First-principles data

antifluorite Mg2Si | DFT (LDA) | Hill shear modulus 49.28 GPa | Young's modulus (Voigt–Reuss–Hill average) 114.7 GPa | c11 127.9 GPa | c12 21.38 GPa | c44 46.79 GPa | Poisson's ratio νH in the Hill approximation 0.164; vs measured: shear modulus = 47.6 GPa (single crystal, isotropic average of measured single-crystal elastic constants), Young's modulus = 120 GPa (antifluorite), C11 = 121 GPa (single crystal, 298 K, adiabatic), C12 = 22 GPa (single crystal, 298 K, adiabatic), C44 = 46.4 GPa (sound velocities), Poisson's ratio = 0.18
PtNi2CuAl6 in P3m1 | EAM (force field) | Hill shear modulus 10.42 GPa | Young's modulus (Voigt–Reuss–Hill average) 29.98 GPa | c11 101.0 GPa | c12 94.35 GPa | c13 56.81 GPa | c33 122.0 GPa
InScAl2O6 in R3 | SevenNet-l3i5 (machine-learned potential) | Hill shear modulus 92.02 GPa | Young's modulus (Voigt–Reuss–Hill average) 234.6 GPa | c11 350.3 GPa | c12 156.3 GPa | c13 91.03 GPa | c33 237.8 GPa
Si5Ge3 in P-43m | PET-OMAD-S (machine-learned potential) | Hill shear modulus 47.07 GPa | Young's modulus (Voigt–Reuss–Hill average) 118.0 GPa | c11 124.9 GPa | c12 57.07 GPa | c44 58.62 GPa | Poisson's ratio νH in the Hill approximation 0.253
AlMg in R-3m | PET-MAD-S 1.6 (machine-learned potential) | Hill shear modulus 30.72 GPa | Young's modulus (Voigt–Reuss–Hill average) 77.41 GPa | c11 90.67 GPa | c12 33.00 GPa | c13 32.04 GPa | c33 110.0 GPa
In4ZnMgO8 in F-43m | MACE-MPA-0 (machine-learned potential) | Hill shear modulus 55.33 GPa | Young's modulus (Voigt–Reuss–Hill average) 145.3 GPa | c11 183.8 GPa | c12 102.8 GPa | c44 68.17 GPa | Poisson's ratio νH in the Hill approximation 0.313
InGa4As5 in R3m | MACE-MPA-0 (machine-learned potential) | Hill shear modulus 26.94 GPa | Young's modulus (Voigt–Reuss–Hill average) 69.92 GPa | c11 101.1 GPa | c12 38.23 GPa | c13 31.10 GPa | c33 115.2 GPa
Sn2Zr3Ta3 in Pmm2 | PET-MAD-S 1.6 (machine-learned potential) | Hill shear modulus 46.11 GPa | Young's modulus (Voigt–Reuss–Hill average) 123.1 GPa | frequency of the highest optical mode at Γ in the computed cell 217.5 cm^-1
Cs4H4Se3SO16 in P1 | SevenNet-0 (machine-learned potential) | Hill shear modulus 5.15 GPa | Young's modulus (Voigt–Reuss–Hill average) 13.41 GPa | frequency of the highest optical mode at Γ in the computed cell 2698 cm^-1 | CsHSO4–CsHSeO4 mixing energy (P21/c endmembers as reference) 1.396 meV per atom | Poisson's ratio νH in the Hill approximation 0.302 | longitudinal wave speed cL in a polycrystal 2.335 km s⁻¹
Si3Ge in P-4m2 | MACE-MPA-0 (machine-learned potential) | Hill shear modulus 45.67 GPa | Young's modulus (Voigt–Reuss–Hill average) 115.1 GPa | enthalpy of mixing ΔH_mix with respect to pure Fd-3m silicon and Fd-3m germanium 13.42 meV per atom | Poisson's ratio νH in the Hill approximation 0.260 | longitudinal wave speed cL in a polycrystal 6.750 km s⁻¹ | polycrystalline shear wave velocity 3.844 km s⁻¹
MgCd2Hg3Te6 in P3m1 | PET-MAD-S 1.6 (machine-learned potential) | Hill shear modulus 9.30 GPa | Young's modulus (Voigt–Reuss–Hill average) 25.78 GPa | c11 54.81 GPa | c12 31.14 GPa | c13 26.80 GPa | c33 58.35 GPa
MoW2Si6 in C222 | PET-OMAD-S (machine-learned potential) | Hill shear modulus 134.9 GPa | Young's modulus (Voigt–Reuss–Hill average) 333.4 GPa | Poisson's ratio νH in the Hill approximation 0.236 | longitudinal wave speed cL in a polycrystal 6.668 km s⁻¹ | polycrystalline shear wave velocity 3.919 km s⁻¹ | Debye temperature (elastic) 546.1 K
Ni3Co2Fe3 in Pm | PET-OMat-S (machine-learned potential) | Hill shear modulus 96.05 GPa | Young's modulus (Voigt–Reuss–Hill average) 212.0 GPa | frequency of the highest optical mode at Γ in the computed cell 299.5 cm^-1 | Fe3Co5–Fe3Ni5 mixing energy (Amm2 endmembers as reference) -10.86 meV per atom
GaIn3Sb4 in P-43m | PET-MAD-S 1.6 (machine-learned potential) | Hill shear modulus 21.94 GPa | Young's modulus (Voigt–Reuss–Hill average) 56.39 GPa | frequency of the highest optical mode at Γ in the computed cell 192.5 cm^-1 | InSb–GaSb mixing energy (F-43m endmembers as reference) 14.09 meV per atom | Poisson's ratio νH in the Hill approximation 0.285 | Vickers hardness (empirical model) 3.314 GPa
Na2KCl3 in Immm | PET-OMat-S (machine-learned potential) | Hill shear modulus 11.07 GPa | Young's modulus (Voigt–Reuss–Hill average) 27.97 GPa | Poisson's ratio νH in the Hill approximation 0.263 | longitudinal wave speed cL in a polycrystal 4.141 km s⁻¹ | polycrystalline shear wave velocity 2.347 km s⁻¹ | Debye temperature (elastic) 261.1 K
Rb3Cs3O2Br2 in Fmmm | MACE-MPA-0 (machine-learned potential) | Hill shear modulus 10.72 GPa | Young's modulus (Voigt–Reuss–Hill average) 27.08 GPa | frequency of the highest optical mode at Γ in the computed cell 263.5 cm^-1 | Poisson's ratio νH in the Hill approximation 0.264 | longitudinal wave speed cL in a polycrystal 2.966 km s⁻¹ | polycrystalline shear wave velocity 1.681 km s⁻¹